L12 NbRu3 (Pm-3m), As substituting for Nb, 1 in 8 / r2SCAN+SOC / D(E) averaged from about 0.4 eV below to about 0.4 eV above E_F: 1.042 states/eV per atom
tetragonal ScPtPdZn (I-4m2, tetragonal), neutral palladium-on-scandium antisite defect (Pd_Sc), 32-atom supercell / r²SCAN / D(E) averaged from about 0.4 eV below to about 0.4 eV above E_F: 0.331 states/eV per atom
Zr4FeAg, film, in (110) orientation,, thickness ≈ 9 Å, Ta substituted for the outermost Zr / PBEsol / average nearest-neighbor distance ⟨d_NN⟩: 2.577 Å / vertical height h between the lowest and highest atoms: 7.671 Å / distance from a substituted site to the nearest host atom in the film: 2.276 Å
triclinic Ga7AlN5As3 (P1, triclinic) / HSE06 / D(E) averaged from about 0.4 eV below to about 0.4 eV above E_F: 0.055 states/eV per atom
orthorhombic HfTiGe2O8 (Imm2, orthorhombic) / LC-ωPBE / calculated width of the largest electronic gap close to E_F: 9.076 eV / calculated energy gap between occupied and unoccupied states: 9.076 eV
CdZn3O4 (Pm) / AK13 / calculated width of the largest electronic gap close to E_F: 1.454 eV / calculated energy gap between occupied and unoccupied states: 1.454 eV; vs lab value: CdZn3O4 (alloy, P63mc): band gap 2.46 eV (film, near-band-edge luminescence)
InSn5, (010) film, about 14 Å thick ({110} on the underlying tetragonal axes), with Si for the outermost Sn / AM05 / calculated energy band gap: 0.00 eV
B20 PtAl (P2_13, cubic), (001)-oriented surface, 7.3 Å thick / vdW-DF2 / work function Φ: 4.52 eV
hexagonal AcAt3 (P6_3/m, hexagonal) / r²SCAN / CBM effective mass: 0.76 mₑ
tetragonal Sr4PbSe5 (I4/m, tetragonal), (100)-oriented surface, 14.7 Å thick / HSE06 / E_surf: 0.45 J/m²
orthorhombic Ca3Mg2AgTl6Al3 (F222, orthorhombic) / r²SCAN (remark: doubtful: the cell and its end members may not have kept one structure) / mixing enthalpy with respect to I-4m2 CaMgTl2Al and I-4m2 CaAgTl2Al: -1.613 meV atom⁻¹
Mg2LaZn2Sn2, film, in (11-20) orientation,, ≈9-Å-thick layer with the outermost Mg substituted by In, indices in the ordered crystal's lattice basis / PBEsol / average nearest-neighbor distance ⟨d_NN⟩: 2.806 Å / vertical height h between the lowest and highest atoms: 7.950 Å / distance from a substituted site to the nearest host atom in the film: 2.703 Å